Calculated properties

When MgZn2Cl6 in C2/m is calculated with rVV10, the CBM effective mass is 0.40 mₑ. We ran DFT-HSE06 on monoclinic Na2SiSe3 in P21/c, no. 14 and found that its calculated lowest direct bandgap is 3.035 eV. We ran DFT-r2SCAN on monoclinic La4SbP2Te in P2/m, no. 10 (on the lattice of La4SbP2Se) and found that its calculated VBM–CBM gap is 0.00 eV. We ran DFT-PBEsol on A15 Nb3Ir and found that its ν_VRH is 0.304, its longitudinal sound velocity vl (polycrystalline) is 5.740 km/s, its isotropic aggregate VS is 3.048 km/s and its elastic Debye temperature θD is 397.1 K. Experimentally, Nb3Ir (Pm-3n) has a Debye temperature of 377 K (calorimetric, specific heat). When orthorhombic CoPt3 in Cmmm, no. 65 is calculated with DFT-r2SCAN, the ΔEf is -0.12 eV per atom. When rhombohedral magnesium scandium sulfide in R-3m, no. 166 (+3.6% shear strain between [11-20] and [1-100]) is calculated with r²SCAN+D3(BJ), the mean nearest-neighbor separation is 2.415 Å, the shortest S–neighbor distance in the first coordination shell is 2.341 Å and the distance from sulfur to the furthest atom in its first coordination sphere is 2.474 Å. When tetragonal NbCr4Al3 in P4/mmm, no. 123 is calculated with DFT-r2SCAN, the volume per atom is 14.4 Å^3/atom. We ran optPBE-vdW on monoclinic Co2Ag2CuRu in C2/m, no. 12 and found that its calculated VBM–CBM gap is 0.00 eV. We ran DFT-PBEsol on rhombohedral PtCo3Ga4 in R3, no. 146 and found that its ΔEf is -0.34 eV per atom. We ran DFT-r2SCAN on hexagonal Zr3PtNiCuAl3 in P-6, no. 174 and found that its lattice parameter along the a axis is 6.679 Å, its cell length c is 3.888 Å, its ρ_calc is 7.430 g/cm^3 and its mean nearest-neighbor separation is 2.604 Å. We ran DFT-r2SCAN on tetragonal LiCd2GaS4 in I-4, no. 82 (+3% biaxial strain in the (001) plane) and found that its hole effective mass mh* harmonically averaged over directions is 0.549 mₑ, its strain energy is 7.123 meV per atom and its mean biaxial stress (tension positive) is 1.654 GPa. When hexagonal KLuO2 in P63/mmc, no. 194 is calculated with DFT-PBEsol, the hole effective mass mh* harmonically averaged over directions is 1.215 mₑ, the shear modulus (VRH average) is 56.49 GPa, the VRH Young's modulus is 140.9 GPa, the elastic tensor component C11 is 211.4 GPa and the elastic tensor component C12 is 56.87 GPa.